Simulation summary

Calculations on Ag₂K₂Rb₂AsP (Pm) with HSE06 yield a volume of 31.2 Å³ per atom.
Calculations on MnWV₂Ta₂ (P4mm) with PBEsol yield a volume of 14.5 Å³ per atom.
Calculations on CuAu-ordered copper gallium telluride with HSE06 yield a volume of 27.6 Å³ per atom.
With r2SCAN, we obtain for Zn₄Hg₂S₅Se (R3m) (+2% biaxial strain in the (0001) plane) a volume of 22.7 Å³ per atom.
Calculations on PbBaSO₆ (P312) with r2SCAN yield a volume of 14.7 Å³ per atom.
With r²SCAN+SOC, we obtain for SnWO₄ (Pnna) (+0.75% biaxial strain in the (100) plane) a volume of 13.9 Å³ per atom. In the lab, unstrained SnWO4 (Pnna) shows a volume of 13.65 Å³/atom (diffraction).
With PBEsol, we obtain for AlGaCd₂Ca (C2) a volume of 21.7 Å³ per atom.
With PBEsol, we obtain for In₃GaSb₃As (Pmm2) a volume of 31.4 Å³ per atom.
Calculations on altaite (lead(II) telluride) (+3.6% uniaxial strain along [111]) with SG4 yield a volume of 33.5 Å³ per atom. Experimentally, unstrained PbTe (Fm-3m) has a volume of 33.60 Å³/atom (diffraction).
With r2SCAN, we obtain for B₃PAsSb (Cm) (-0.8% uniaxial strain along [100]) a volume of 14.2 Å³ per atom.
Calculations on GaAlY₂N₄ (C2/m) with PBEsol yield a volume of 11.5 Å³ per atom.
Calculations on GaAl2B2N5 (Imm2) with LDA yield a volume of 8.4 Å³ per atom.